- Y3AlC (Pm-3m): RPA@r2SCAN E_f -0.6 eV atom⁻¹
- MoZrCrRu (P4mm): WC V/N 15 Å³/atom
- MgO (magnesium monoxide) (P3m1): HSE06 V/N 12 Å³/atom [observed: MgO (Fm-3m): volume 9.34 Å³/atom (diffraction)]
- CsPbCl3 (caesium lead chloride) (Pm-3m), on the lattice of CsYbCl3: r2SCAN calculated minimum direct band gap 1.691 eV